Task: estimate the SevenNet-0 (machine-learned potential) result for Mg3ZrHf2O9 (P4/mmm) (remark: without LO-TO splitting).
Answer: highest zone-center phonon frequency 843 cm⁻¹

Task: estimate the MACE-MPA-0 (machine-learned potential) result for Na6CO (P-6m2).
Answer: formation energy 0.10 eV per atom

Q: What does WC give for CuAl2-type chromium diantimonide (magnetic moments reversed on every other (100) plane) (remark: doubtful: it includes the strain energy of another functional's geometry)?
A: The energy relative to the ferromagnetic start is 56.57 meV per Cr atom.

Task: estimate the LDA result for WHfS3Se (P3m1).
Answer: volume 19.3 Å³ per atom

Task: estimate the SevenNet-0 (machine-learned potential) result for MoFeCo2P2 (P-62m) (+1% uniaxial strain parallel to [0001]).
Answer: volume 11.7 Å³ per atom

Q: What does PBE give for ScCu2GaO4 (P-3m1) (remark: without LO-TO splitting)?
A: The highest zone-center phonon frequency is 713 cm⁻¹.

Task: estimate the PBE result for Hf2ZrTiN4 (Cm) (remark: doubtful: it includes the strain energy of another functional's geometry).
Answer: formation energy -1.80 eV per atom

Task: estimate the rev-vdW-DF2 result for NbTaS2Se2 (P3m1).
Answer: density of states within about 0.2 eV of the Fermi level 0.854 states/eV per atom

Task: estimate the rigid-ion Morse (force field) result for Ruddlesden-Popper Sr2TiO4 (I4/mmm) (remark: without LO-TO splitting).
Answer: highest zone-center phonon frequency 691 cm⁻¹
As measured, Sr2TiO4 (I4/mmm) has a highest zone-centre phonon of 578 cm⁻¹ (powder, Raman).

Task: estimate the PBEsol result for PbSnS2 (Cm) (-1.5% isotropic strain within the (010) plane).
Answer: volume 24.2 Å³ per atom

Q: What does GW (G₀W₀@PBE) give for wurtzite aluminium nitride (P6_3mc) (+2.4% isotropic strain within the (11-20) plane)?
A: The calculated smallest direct gap is 5.487 eV.
In the lab, unstrained AlN (adamantine, P63mc) shows a band gap of 6.2 eV (300 K).

Task: estimate the PBEsol result for Sn (elemental tin) (R-3).
Answer: density of states within about 0.2 eV of the Fermi level 0.201 states/eV per atom

Q: What does PBE give for ScAl3N4 (Cm) (+1% isotropic strain within the (100) plane)?
A: The calculated band gap is 3.28 eV.

Q: What does r2SCAN give for ilmenite sodium metaantimonate?
A: The volume is 12.9 Å³ per atom.
Measurements on NaSbO3 (R-3) find a volume of 12.92 Å³/atom (diffraction).

Task: estimate the MACE-MPA-0+D3(BJ) (machine-learned potential) result for Zr2S3Se (P-3m1).
Answer: lowest optical phonon at the zone centre (negative if imaginary) 15.88 cm⁻¹

Task: estimate the PBE result for wurtzite zinc monosulfide.
Answer: lowest optical phonon at the zone centre (negative if imaginary) 70.25 cm⁻¹, mean electronic relative permittivity 5.869, long-wavelength refractive index (mean over directions) 2.423 and birefringence (extraordinary less ordinary index) 0.024
In the lab, ZnS (phase not stated) shows an electronic permittivity of 5.2. In the lab, ZnS (wurtzite, P63mc) shows a size of the birefringence of 0.004 (single crystal, at 1400 nm). In the lab, ZnS (zincblende, F-43m) shows a refractive index of 2.4 (300 K).